Simulation summary

- In3 Pd3 Pt3 Sc2 Zr1 [Imm2, No. 44]: MACE-MPA-0 (machine-learned potential) GH 26.70 GPa, aggregate Young's modulus Y (VRH) 74.65 GPa, maximum zone-centre vibrational frequency of the computational cell 190.7 cm-1, Poisson's ratio νH in the Hill approximation 0.398, polycrystalline P-wave velocity 3.794 km/s, aggregate shear-wave velocity VS 1.562 km/s
- Cu3 Ge1 N1 [Pm-3m, No. 221]: r2SCAN+SOC ΔEf 0.43 eV per atom
- B6 Hf1 V2 [P6/mmm, No. 191]: hybrid DFT (HSE06) calculated band gap 0.00 eV
- KNa3Te2 [P-4m2], on the lattice of KNa3Se2: HSE06+BSE index of refraction at 589 nm (excitons included) 2.460
- Hg1 Se4 Si1 Tl2 [I-42m, No. 121], +3% biaxial strain in the (100) plane: hybrid DFT (HSE06) (remark: without LO-TO splitting) highest Γ-point phonon frequency 406 cm-1
- Al3 Rh1 [Cmcm, No. 63]: TPSS density of states within about 0.2 eV of the Fermi energy 0.369 states/eV per atom
- Ti3As4 [I-43d]: PET-OMat-S (machine-learned potential) ΔEf -0.60 eV per atom
- Mg2 S2 Sc2 Se3 [P-3m1, No. 164], on the lattice of Mg2Ga2S2Se3: r2SCAN+D3(BJ) calculated smallest direct gap 1.925 eV
- Au1 Ni1 [P4/nmm, No. 129]: AM05 (remark: doubtful: it includes the strain energy of another functional's geometry) ΔEf 0.09 eV per atom
- Na2 O6 Te1 Ti1 [R3, No. 146], -0.8% biaxial strain in the (0001) plane: hybrid DFT (HSE06) a-axis length 5.171 Å, lattice constant c 15.92 Å, density ρ 4.289 g/cm³, mean nearest-neighbor separation 1.985 Å, d_min(Ti–first shell) 1.910 Å, longest Ti bond length in the first coordination shell 2.017 Å
- argon [P63/mmc, No. 194], at 3 GPa: HSE06+D3 calculated smallest direct gap 10.74 eV; vs lab value: Ar (solid, Fm-3m) at ambient pressure: band gap 14.3 eV (solid, not at room temperature)
- Sc3Br2ClI6 [Cm]: rVV10 calculated band gap 2.18 eV
- Sn2 W1 [I4/mcm, No. 140]: DFT (r2SCAN) (remark: doubtful) bare c-axis plasma frequency ωp,c 2.972 eV, ρλ product along [001] 26.30 10⁻¹⁶ Ω m²
- Hg1 In2 Se2 [R-3m, No. 166]: DFT-PBEsol (remark: doubtful: it relaxed to a cell whose proportions differ from the given one's by over 8%) volume per atom 30.3 Å^3/atom
- Al2 Ba1 Ge2 [I4/mmm, No. 139]: DFT-PBEsol density of states within about 0.2 eV of the Fermi energy 0.226 states/eV per atom, direction-averaged Drude plasma frequency 3.855 eV, in-plane Drude plasma frequency 3.830 eV, bare c-axis plasma frequency ωp,c 3.905 eV, orientationally averaged ρλ figure of merit 27.92 10⁻¹⁶ Ω m², (ρλ)_ab 28.52 10⁻¹⁶ Ω m²
- Sb1 Ti1 W2 [P42/mmc, No. 131]: SevenNet-0 (machine-learned potential) ΔEf -0.12 eV per atom
- Cu3Ni [P63/mmc], on the lattice of Cu3Al: DFT (r2SCAN) ρab (phonon-limited, 300 K) 5.165 μΩ-cm, phonon-limited electrical resistivity ρc at room temperature 4.123 μΩ-cm, λe-ph 0.129, mean free path le of conduction electrons at room temperature 20.05 nm; vs lab value: unstrained Cu0.75Ni0.25 (alloy, Fm-3m): resistivity 30.6 μΩ cm (polycrystal, 293 K, annealed, nominal composition)
- Au2 Cd1 Sr1 [R-3m, No. 166]: DFT-PBEsol volume per atom 24.2 Å^3/atom
- beta′-MoO3 [P21/c], +2% biaxial strain in the (001) plane: DFT-PBEsol (remark: without LO-TO splitting) highest Γ-point phonon frequency 1017 cm-1; vs lab value: unstrained MoO3 (orthorhombic alpha, Pnma): highest zone-centre phonon 994 cm⁻¹ (powder, micro-Raman)
- O3 Sc1 Y1 [R-3, No. 148]: DFT-PBEsol volume per atom 12.8 Å^3/atom
- bridgmanite (magnesium metasilicate): hybrid DFT (HSE06) calculated band gap 7.95 eV; vs lab value: MgSiO3 (enstatite, Pbca): band gap 8.8 eV (300 K, normal-incidence specular reflectance)
- B1 Ni1 Rh2 Sc1 [P4/mmm, No. 123], +1.5% biaxial strain in the (110) plane: TPSS density of states within about 0.2 eV of the Fermi energy 0.062 states/eV per atom
- Cd1 Pb6 Te7 [I4/mmm, No. 139]: hybrid DFT (HSE06) a-axis length 4.581 Å, lattice constant c 45.01 Å, density ρ 7.908 g/cm³, mean nearest-neighbor separation 3.148 Å
- Ca1 Mg6 Y1 [P4/mmm, No. 123]: r2SCAN+SOC volume per atom 26.2 Å^3/atom